First-principles data

According to GGA-PBEsol, a film, in (001) orientation, of MgHg₂ (thickness t ≈ 14 Å (ordered-cell indices), Ag substitution at the outermost Hg sites) has a theoretical electronic band gap of 0.00 eV.
According to HSE, ScAlN₂ in P3m1 has a theoretical electronic band gap of 4.57 eV.
At the HSE level, ilmenite-type MgSnO₃ shows a theoretical electronic band gap of 4.13 eV. When MgSnO3 (phase not stated) is measured, the optical gap is 3.38 eV (film, direct allowed, spray-deposited from 1:1 Mg:Sn solution, annealed at 500 C, Tauc plot).
At the r²SCAN level, the (1 1 0) surface plane of Si₂CGe in Pmn2₁ (film thickness 9.2 Å) shows a theoretical electronic band gap of 0.00 eV.
According to DFT-LDA, the (112̄0) surface plane of Pb₂SSe in R3̄m (film thickness 8.6 Å) has a theoretical electronic band gap of 1.19 eV. In experiments on bulk PbS0.5Se0.5 (alloy, Fm-3m), the band gap is 0.33 eV (300 K).
At the GGA-PBE level, KSi₃P₃ in Pnma shows a theoretical electronic band gap of 1.03 eV.
According to HSE06@PBE, the (112̄0) surface plane of Al₂CS in P3m1 (film thickness 5.2 Å) has a theoretical electronic band gap of 1.65 eV.
According to DFT-LDA, a sheet of γ-InSe in R3m (1 layer) has a theoretical electronic band gap of 1.45 eV. Experiment gives InSe (rhombohedral gamma, R3m) a band gap of 1.34 eV (few layers, 12 nm, photoluminescence).
According to GGA-PBE, CdScInO₄ in R3m has a theoretical electronic band gap of 1.24 eV.
According to HSE06@PBE, SnF2 in P41212 has a theoretical electronic band gap of 4.15 eV.
At the GGA-PBEsol level, Sn₃Si₂GeO₁₂ in P2 shows a theoretical electronic band gap of 1.78 eV.
At the GGA-PBE level, MnCoAl2 in P4/mmm shows a theoretical electronic band gap of 0.00 eV.
At the HSE level, a 2D slab of WS₂ in P6₃/mmc (layer number N = 1) shows a theoretical electronic band gap of 2.41 eV. In the lab, WS2 (P63/mmc) shows a band gap of 1.82 eV (film, 2 layers).
According to HSEsol, TiCrS₄ in P2/m has a theoretical electronic band gap of 0.00 eV.
At the GGA-PBE level, the (110) surface of Mg2SO in P4/mmm (9.7 Å film) shows a theoretical electronic band gap of 3.13 eV.
According to DFT-LDA, the (0 1 0) surface plane of GaAlAs₂ in Cm (film thickness 8.0 Å) has a theoretical electronic band gap of 1.51 eV.
According to r²SCAN, the (112̄0) surface plane of MgZnSSe in P3m1 (film thickness 6.0 Å) has a theoretical electronic band gap of 3.27 eV.
According to HSE, zinc-blende AlAs in F4̄3m has a theoretical electronic band gap of 2.08 eV. Measurements on it find a band gap of 2.16 eV (298 K).
At the r²SCAN level, In₂Y₃Al₃N₈ in Pm shows a theoretical electronic band gap of 1.32 eV.
According to DFT-LDA, the (0 0 1) surface plane of tetragonal rutile VO₂ (film thickness 5.6 Å) has a theoretical electronic band gap of 0.00 eV. As measured, bulk VO2 (P21/c) has a band gap of 0.6 eV (298 K).
According to PBE0@PBE, the (100) surface of Ge4S3Se5 in C2 (15.3 Å film) has a theoretical electronic band gap of 2.99 eV.
According to LDA (VWN), the (101̄0) surface plane of hexagonal close-packed Mg (film thickness 5.5 Å) has a theoretical electronic band gap of 0.00 eV. Experimentally, bulk Mg (hex, P63/mmc) has a band gap of 0 eV (a metal, no gap).
At the rSCAN level, KRbSr2Cl6 in Cmmm shows a theoretical electronic band gap of 5.36 eV.
According to PBE+D3, the (112̄0) surface plane of Ga₂AlP₂As in P3m1 (film thickness 7.8 Å) has a theoretical electronic band gap of 1.19 eV.
According to HSEsol, KO3Br in R3m has a theoretical electronic band gap of 4.97 eV.
According to HSE, the (101) surface of rutile TiO2 in P42/mnm (10.0 Å film) has a theoretical electronic band gap of 3.63 eV. In the lab, bulk TiO2 (rutile, P42/mnm) shows a band gap of 3.0 eV.
At the HSE level, SnGe2S3 in P3m1 (remark: doubtful: the step to a band edge, which was taken from another method's bands, may not hold here) shows a theoretical electronic band gap of 0.00 eV.
According to GGA-PBEsol, the (11-20) surface of MgZrN2 in R-3m (6.4 Å film) has a theoretical electronic band gap of 1.66 eV.
According to HSE, KGaF₄ in I4̄m2 (remark: doubtful: the result may owe much to the strain of another method's geometry) has a theoretical electronic band gap of 7.31 eV.
According to DFT-LDA, PtNi₆ in C2/m has a theoretical electronic band gap of 0.00 eV.
According to HSE, a film, in (100) orientation, of ScIn₃Te₄ (~8 Å thick) has a theoretical electronic band gap of 0.94 eV.
At the HSEsol level, the (0 0 1) surface plane of galena (PbS) (film thickness 9.0 Å) shows a theoretical electronic band gap of 1.44 eV. As measured, bulk PbS (Fm-3m) has a band gap of 0.4 eV (bulk).